Calculated properties

Calculations on cubic OSZr with DFT-HSE06 yield a calculated minimum direct energy gap of 4.24 eV and a calculated band-gap energy (incl. SOC) of 3.47 eV. With DFT-HSE06, we obtain for Gd3InO6 (R-3) (remark: without scattering by spins) an a-axis lattice thermal conductivity at 300 K (BTE, HSE06) of 10.58 W/m·K, a lattice thermal conductivity along the b axis at 300 K from the Boltzmann transport equation with HSE06 of 10.58 W/m·K, a component of the lattice thermal conductivity tensor along c at 300 K (DFT-HSE06, BTE) of 9.40 W/m·K, a Tr(κL)/3 of the isotope-pure crystal at 300 K from the phonon Boltzmann equation with HSE06 of 10.24 W/m·K and a maximum directional lattice thermal conductivity κ_lat at T = 300 K (BTE with HSE06 force constants) of 10.58 W/m·K. Calculations on AlAu6Cd8 (R-3) with DFT-r2SCAN yield a bulk modulus of 90 GPa. With r2SCAN+rVV10 with independent particles and HSE06's gap, where absorption reaches 1 per μm, we obtain for K2O3Sn2 (I2_13) (gap: HSE06, wavelength: 589, thickness: 500) (remark: by direct transitions alone, 0.05 eV above the indirect gap) a threshold energy hν for an absorption coefficient of 1 per micron of 1.80 eV. Calculations on the (01-12) facet of Ag3O6SbZn2 (R-3c) with DFT-r2SCAN yield a surface energy γ of 0.94 J/m^2. With r2SCAN+rVV10, we obtain for SnP2S6 (R3) a shear modulus of elasticity of 17 GPa and an elastic modulus of 42 GPa. Calculations on Ag2HgSe4Sn (I-4) with HSE06 with spin-orbit coupling yield a HSE06+SOC band gap of 0.34 eV, an energy separation between the VBM and the split-off band in HSE06 of 0.282 eV, a VB-edge spin splitting Δv from HSE06 of 3 meV, a VBM k-linear spin-splitting strength (HSE06+SOC) of 0.20 eV Å, a relative weight of the Rashba component in the HSE06 valence-band-edge spin texture of 0.00 % and a HSE06 VB-edge uniaxial spin fraction of 51 %. Calculations on La4O24Te3Ti5 (P1) with r2SCANh yield a net magnetization of 0.00 μB/atom. Calculations on β-B4CaO7 (temperature: 300, mass of: Ca, mass: 200.6) with Boltzmann equation in r2SCAN, with Ca's mass set to 200.6 yield a κl,avg (300 K, BTE, r2SCAN, mass of one element modified) of 9.25 W/m·K, a maximum directional κL at 300 K from the r2SCAN phonon Boltzmann transport equation with one element's mass modified of 10.46 W/m·K, a κ_lat along the lowest-conductivity axis (T = 300 K, BTE, r²SCAN, mass of one atomic species changed) of 7.00 W/m·K, a r2SCAN-BTE phonon thermal conductivity anisotropy factor (highest/lowest direction) at 300 K after changing the atomic mass of one element of 1.50, a r2SCAN BTE isotope-pure κph at T = 300 K, averaged over directions, with one element assigned a different mass of 9.74 W/m·K and an average phonon linewidth-to-frequency ratio at 300 K from the r2SCAN Boltzmann transport equation with the mass of one element modified of 0.90 %. With r2SCANh, we obtain for monoclinic Nb2O6Sr (remark: without LO-TO splitting) a top zone-centre optical mode of 908 1/cm. With HSE06+D3, we obtain for BiGa2Sb (I-42d) a crystal density of 6.74 g/cm^3 and a formation energy ΔEcp relative to the most competing phases of 20 meV per atom. Calculations on Co2Gd (Fd-3m) with DFT-r2SCAN yield a formation enthalpy of -0.08 eV atom⁻¹. In experiments on Cd2ClP3 (Cc), the volume is 22.13 Å³/atom (diffraction). Calculations on Cd2ClP3 (C2/c) with DFT-HSE06 yield an atomic volume of 22.9 Å³/atom. Calculations on InMg2N (Cmcm) with DFT-r2SCAN yield a formation enthalpy of -0.56 eV atom⁻¹. In experiments on O4SiZr (I41/amd), the thermal conductivity is 0.0401 W/(cm K) (zircon, single crystal, in the basal plane, 318.7 K, natural crystal with some impurity) and the thermal conductivity is 4.8 W/(m K) (zircon, along c, 298 K). Calculations on zircon (O4SiZr) with DFT-r2SCAN yield an aa component of the lattice thermal conductivity tensor at 300 K (BTE with r2SCAN force constants) of 20.21 W/m·K, a lattice contribution to the thermal conductivity along b at 300 K (Boltzmann transport, r2SCAN meta-GGA) of 20.21 W/m·K, a κL along c at 300 K (r2SCAN-BTE) of 24.16 W/m·K, a phonon mean free path at 50% cumulative lattice thermal conductivity at 300 K (BTE, r2SCAN) of 54.8 nm, a r2SCAN-BTE orientationally averaged lattice thermal conductivity at 300 K in the isotopically pure limit of 21.94 W/m·K and a Γ_4ph/Γ_total of heat-carrying phonons at 300 K (r2SCAN, BTE) of 4.0 %. With DFT-r2SCAN, we obtain for MgTeO4 (P2/c) a bulk modulus of 141 GPa. With Boltzmann equation in the hybrid HSE06, with O's mass set to 32.1, we obtain for Zn4OS3 (P-43m) (temperature: 300, mass of: O, mass: 32.1) a κC/(κP + κC) at T = 300 K (phonon BTE, HSE06, mass substitution on one element) of 2.12 %, a 4ph share of the total scattering rate of heat-carrying phonons at 300 K (HSE06 phonon BTE, mass substitution on one element) of 13.1 %, a MFP above which phonons carry half of the heat at 300 K (HSE06 Boltzmann transport, mass of one element altered) of 251.5 nm, an a-axis lattice thermal conductivity at 300 K (BTE, HSE06, atomic mass of one element modified) of 16.52 W/m·K, a HSE06 phonon thermal conductivity in the b direction at 300 K from Boltzmann transport theory with one element's mass artificially altered of 16.52 W/m·K and a lattice thermal conductivity along the c axis at 300 K (BTE, HSE06) with the atomic mass of one element altered of 16.52 W/m·K. Calculations on rock-salt PbSe (Fm-3m) with rev-vdW-DF2 yield a net magnetization of 0.00 μB/atom. Calculations on BCo4Tb (P6/mmm) with DFT-r2SCAN yield a bulk modulus of 168 GPa. Calculations on MgSc2O4 (Cmce) with HSE06 with spin-orbit coupling where it matters, averaged at 300 K, over all directions yield an average hole effective mass (HSE06) of 1.89 m_0. With DFT-r2SCAN, we obtain for Ba2Rh2Sn (C2/c) a crystal density of 7.46 g/cm^3, a formation energy ΔEcp relative to the most competing phases of -4 meV per atom, an atomisation energy per atom of 4.14 eV atom⁻¹ and a total density of states (TDOS) at EF of 0.59 per eV per atom. Calculations on Ca3PdSi3 (Cmcm) with DFT-r2SCAN yield a net magnetization of 0.00 μB/atom. Calculations on BaGa6Pd (P4/mmm) with anisotropic Eliashberg theory in PBEsol yield a critical temperature within the anisotropic Migdal–Eliashberg formalism of 0.5 K. Calculations on Bi3O2S3 (I4/mmm) with DFT-r2SCAN yield a formation enthalpy of -0.79 eV atom⁻¹. With HSE06, on the structure from r2SCAN, we obtain for BaF11Y3 (P-1) an ion-clamped dielectric constant from the HSE06 hybrid functional of 2.40. With HSE06+D3, we obtain for N6Zn (P2_1/c) a calculated energy band gap of 5.00 eV. With DFT-r2SCAN, we obtain for the (1 0 2) facet of BiN9 (P-1) a surface energy γ of 0.21 J/m^2. Calculations on orthorhombic FeGaO3 (Pna21) with Boltzmann equation in r2SCAN+U yield a relative contribution of phonon coherences to the lattice thermal conductivity at 300 K (BTE, r2SCAN+U) of 14.35 % and an average phonon linewidth-to-frequency ratio at 300 K from the Boltzmann transport equation with r2SCAN+U of 1.79 %. Calculations on PrSbTe (P4/nmm) with Meep, on r2SCAN+rVV10 yield a wire-grid polarisation extinction ratio for 365 nm light of 29.9 dB and a 365 nm transmittance as a wire-grid polarizer of 65 %. With linear response in r2SCAN, we obtain for C2NTi3 (P-3m1) a λep of 0.32. With DFT-PBEsol, we obtain for Au2Si2Y (I4/mmm) an atomic volume of 18.0 Å³/atom. Calculations on CaCd2Te3 (Cc) with r2SCAN+rVV10 yield a calculated energy band gap of 1.92 eV.